DFT results

crystal  symmetry  system  theory  remark  result  experiment
fcc iridium  No. 225  -  PBEsol  -  density of states within about 0.2 eV of the Fermi energy 0.917 states/eV per atom; average Fermi velocity 7.928 10⁵ m/s  -
TiMo  R-3m  -  WC  -  V/N 16 A^3/atom  -
MAX-phase GaMo$_2$C  -  -3.6% biaxial (11$\bar{2}$0) strain at constant perpendicular cell length  PBEsol  -  density of states within about 0.2 eV of the Fermi energy 0.508 states/eV per atom; E(ε) − E(0) 58.94 meV/atom; average of the two in-plane principal stresses (tension taken as positive) -21.84 GPa  -
trigonal Al$_2$GaAs$_3$  No. 156  (0001)-plane biaxial strain: -2.4%  HSE06  -  calculated minimum direct band gap 2.193 eV  -
SnGeSe$_4$  -  free-standing 2D crystal, lattice parameters set to SnGeS$_4$ values  PBEsol  -  calculated band gap 0.0 eV  -
InGaN2  F-43m  -  vdW-DF-C09  -  calculated band gap 0.2 eV  In0.5Ga0.5N (alloy, wurtzite, P63mc): band gap 1.75 eV (film, 295 K, optical absorption)
monoclinic As$_5$SbSe$_4$Te$_5$  No. 8  -  MACE-MPA-0 (machine-learned potential)  without LO-TO splitting  highest phonon wavenumber at q = 0 (without LO–TO splitting) 218 1/cm  -
trigonal Fe$_5$Mn  No. 164  (0001)-plane biaxial strain: +0.75%  MACE-MPA-0 (machine-learned potential)  -  E(ε) − E(0) 1.369 meV/atom; average of the two in-plane principal stresses (tension taken as positive) 2.526 GPa  -
orthorhombic MnCrS$_4$  No. 65  -  PBEsol  not the ground state; doubtful: it includes the strain energy of another functional's geometry  formation energy per atom -0.4 eV/atom  -
monoclinic V$_2$CrNaO$_7$  No. 13  -  r2SCAN  -  net spin moment 0.3 Bohr magnetons per atom  -
monoclinic ZnMnS$_2$  No. 8  (010)-plane biaxial strain: +0.75%  PBEsol  -  net spin moment 0.0 Bohr magnetons per atom  -
orthorhombic Zn$_3$CaO$_4$  No. 38  (010)-plane biaxial strain: -1%  HSE06@PBE  -  calculated band gap 3.0 eV  -
CsMn2P2  I4/mmm  spins alternating (100) planes  PBEsol  -  net spin moment 0.0 Bohr magnetons per atom  -
orthorhombic Ni$_{13}$Tb$_4$B$_4$  No. 65  -  PBE  -  unit cell dimension a 11.96 angstrom; b 12.14 angstrom; unit-cell edge length c 3.890 angstrom  -
orthorhombic BaCsI$_3$  No. 62  under uniaxial strain of -0.75% in the [001] direction  r2SCAN  -  unit cell dimension a 9.345 angstrom; b 5.348 angstrom; unit-cell edge length c 20.26 angstrom; mass per unit volume 4.270 g/cm^3; average nearest-neighbor distance ⟨d$_{NN}$⟩ 3.537 angstrom; min. Ba–1NN distance 3.418 angstrom  BaCsI3 (phase not stated): density 4.8 g/cm³ (single crystal, Eu-doped)
alpha-molybdenum digermanide  -  under uniaxial strain of +1.2% in the [100] direction  PBEsol  -  longest Mo bond length in the first coordination shell 2.860 angstrom; mean lateral strain ε$_{lat}$ -0.285 %  -
rhombohedral Sc$_3$AlO$_6$  No. 146  +3% [0001] uniaxial strain, lateral dimensions fixed  AM05  doubtful  orientationally averaged effective hole mass (harmonic average) 2.259 m_e  -
monoclinic C$_2$GeSi  No. 12  external pressure of 6 GPa  PBEsol  -  V/N 11 A^3/atom  -
Si3C2Sn  P3m1  +2.4% biaxial strain in the (0001) plane  PBE  -  out-of-plane strain ε$_⊥$ for the (0001) orientation -0.749 %  -
hexagonal Fe$_4$TaHf  No. 186  (0001)-plane biaxial strain: -1.5%  PBE  -  V/N 13 A^3/atom  -
Bi$_3$SbTe$_6$  -  free-standing 2D crystal  PBE+D3  -  orientationally averaged effective hole mass (harmonic average) 0.445 m_e  -
AgGaMnO4  Cmcm  -  PBE+U  -  unit cell dimension a 5.747 angstrom; b 8.620 angstrom; unit-cell edge length c 6.879 angstrom  -
Nd3Ni2Si3  Cmcm  -  PBE  -  V/N 20 A^3/atom  -
orthorhombic NiCoLi$_2$O$_4$  No. 74  -  PBE+U  -  formation energy per atom -1.6 eV/atom  -
Ca3Pt3CdPb  R-3m  -  PBEsol  -  mass per unit volume 9.249 g/cm^3; average nearest-neighbor distance ⟨d$_{NN}$⟩ 2.907 angstrom; unit cell dimension a 7.266 angstrom; unit-cell edge length c 12.08 angstrom; ⟨d$_{NN}$⟩ (Pt site, 12-fold coordination) 3.270 angstrom  -
Cd5SSe4  R3m  -  MACE-MPA-0 (machine-learned potential)  -  minimum optical phonon frequency ω$_{min}$ at the Γ point (imaginary modes negative) 23.25 1/cm  -
hexagonal NiMg$_2$  -  (10$\bar{1}$0)-plane biaxial strain: +0.75%  MACE-MPA-0 (machine-learned potential)  -  V/N 17 A^3/atom  unstrained NiMg2 (P6222): volume 17.25 Å³/atom (diffraction)
rhombohedral WTiLi$_2$O$_6$  No. 146  external pressure of 6 GPa  SevenNet-0+D3(BJ) (machine-learned potential)  -  V/N 10 A^3/atom  -
cubic scandium mononitride (ScN)  No. 225  under uniaxial strain of -1% in the [111] direction  PBEsol  -  V/N 11 A^3/atom  unstrained ScN (Fm-3m): volume 10.94 Å³/atom (diffraction)
MgZnO2  P3m1  P3m1 order with 17% unlike pairs  PBEsol  -  V/N 12 A^3/atom  -
hexagonal cobalt(II) telluride (CoTe)  No. 194  (0001)-plane biaxial strain: +1.5%  PBE  -  unit cell dimension a 3.970 angstrom; unit-cell edge length c 5.240 angstrom; mass per unit volume 8.663 g/cm^3; average nearest-neighbor distance ⟨d$_{NN}$⟩ 2.630 angstrom; min. Te–1NN distance 2.640 angstrom; longest Te bond length in the first coordination shell 2.640 angstrom  unstrained CoTe (B8, P63/mmc): density 8.77 g/cm³; unstrained CoTe (NiAs type, P63/mmc): a = 3.89, c = 5.36 Å
monoclinic Ga$_2$GeSiO$_7$  No. 8  -  PBE  -  electron band mass 0.32 m_e  -